First-principles data

Compound, Space group, Case, Method, Remark, Formation energy from the elements [eV atom⁻¹], measured
IrWNb₂O₈, Imm2, -, LAK, doubtful: it includes the strain energy of another functional's geometry, -2.18, -
NaSr4Ta3O12, Im-3m, -, vdW-DF2, doubtful: it includes the strain energy of another functional's geometry, -3.23, -
In₄C₃, R3̄m, -, SevenNet-0 (machine-learned potential), -, 0.91, -
Pt₇Au₂, P3̄1m, -, r2SCAN+rVV10, -, 0.04, -
GaInLa₂C₂O₂, P3m1, -, PBEsol, -, -1.15, -
BiSnAg₂, P3m1, -, r²SCAN, -, 0.11, -
Lu₂GeBr₂, P3̄m1, -, HSE06+D3(BJ), doubtful: it includes the strain energy of another functional's geometry, -1.68, -
VRb₂I₅Br, I4mm, -, PBEsol, -, -1.12, -
InPd₃, Fm3̄m, -, RPA@r2SCAN, -, -0.51, "InPd3 (I4/mmm): formation enthalpy = -212.6 kJ/mol (powder, 320 K, liquid-tin solution calorimetry)"
La4GeAsSe2, Imma, Imma order with 46% unlike pairs, SevenNet-0 (machine-learned potential), -, -1.66, -
Ni₂PtGe₄, R3̄m, -, r²SCAN, -, -0.27, -
B₄N₃P, Amm2, -, RPA@r2SCAN, -, -0.60, -
D022 zirconium trialuminide, -, -, HSE06, -, -0.53, "ZrAl3 (D023 tetragonal (tI16), I4/mmm): formation enthalpy = -206.4 kJ/mol (298 K, solution calorimetry in liquid Al)"
In3AlP2Sb2, C2, -, r²SCAN, -, -0.28, -
Sc4RhCo2Hg, R-3m, -, r2SCAN+rVV10, doubtful: it includes the strain energy of another functional's geometry, -0.52, -
CoCaNaH₆, F4̄3m, -, RPA@r2SCAN, -, -0.40, -
In₂GaFe₅, P4/mmm, -, PBEsol, -, 0.16, -
TaSnSSe3, P3m1, -, HSE06, doubtful: it includes the strain energy of another functional's geometry, -0.60, -
AlPt₃, Pmmn, -, r²SCAN, -, -0.60, AlPt3 (P4/mbm): formation enthalpy = -280 kJ/mol (quoted from the de Boer 1988 and Pretorius 1991 compilations)
Ta2Nb4As3P3, Cm, -, PET-OMAD-S (machine-learned potential), -, -0.88, -
Ga₅NiCoLa, C2/c, -, r²SCAN, -, -0.50, -
Hf₂TaS₂Se₄, Cm, -, PBEsol, doubtful: it includes the strain energy of another functional's geometry, -1.27, -
MgAlSc8Cd2Zn4, P2/m, -, r²SCAN, -, -0.35, -
Pd₃LaB, Pm3̄m, -, RPA@r2SCAN, doubtful: it includes the strain energy of another functional's geometry, -0.52, -